Crystal & Symmetry & Case & Method & Remark & Result \\
\hline
Mg$_{2}$InC & Cm, monoclinic & - & r2SCAN meta-GGA & - & calculated band gap 0.00 eV \\
BaMoS$_{3}$ & P321, trigonal & - & r2SCAN meta-GGA & - & formation energy -1.30 eV/atom \\
Ca$_{3}$YW$_{6}$Si$_{8}$ & P1, triclinic & - & r2SCAN meta-GGA & - & volume 16.6 Å³/atom \\
Mn$_{3}$B$_{2}$N & Cmmm, orthorhombic & - & r2SCAN meta-GGA & - & density 6.29 g/cm³; energy above competing phases 149 meV/atom; cohesive energy 4.94 eV/atom; states at Fermi level 0.31 per eV per atom \\
K$_{4}$CuSb$_{3}$ & I2$_{1}$2$_{1}$2$_{1}$, orthorhombic & - & HSE06 hybrid DFT & - & calculated least direct gap 0.78 eV; calculated band gap with spin-orbit coupling 0.72 eV \\
Ni4Pd11ZnSe2 & P4/mmm & - & r2SCAN meta-GGA & - & formation energy -0.13 eV/atom \\
Cr$_{3}$NiSi$_{4}$ & R3, rhombohedral & - & r2SCAN meta-GGA & - & bulk modulus 155 GPa \\
Pt$_{4}$Ge & Cmmm, orthorhombic & - & r2SCAN meta-GGA & - & density 17.60 g/cm³; energy above competing phases 17 meV/atom; cohesive energy 5.56 eV/atom; states at Fermi level 0.47 per eV per atom \\
NiP & Pbca, orthorhombic & - & r2SCAN meta-GGA & - & shear modulus 79 GPa; Young's modulus 204 GPa \\
FePd$_{2}$Cu & P4/mmm, tetragonal & - & r2SCAN meta-GGA & - & net magnetic moment 0.00 μB/atom \\
AsSe$_{2}$ & P2$_{1}$, monoclinic & - & r2SCAN+rVV10 & - & net magnetic moment 0.00 μB/atom \\
Fe2Au5As3 & Cmc21 & - & r2SCAN+rVV10 & - & net magnetic moment 0.00 μB/atom \\
Li$_{2}$AgO$_{2}$ & Immm, orthorhombic & - & r2SCAN meta-GGA & - & net magnetic moment 0.00 μB/atom \\
orthorhombic CoTe2 & Pnnm & - & derived from a Pourbaix diagram (r2SCAN, with tabulated energies of ions and oxides) & - & largest driving force per Co atom to decompose in water at pH 0 from −0.2 to 0.2 V 0.89 eV \\
TiCo$_{2}$Be(100) & Fm$\bar{3}$m, cubic & non-spin-polarized & r2SCAN meta-GGA & - & surface energy 3.24 J/m2 \\
Mg3RuO5 & C2/c & - & r2SCAN meta-GGA & the magnetic order is undecided & net magnetic moment 0.22 μB/atom \\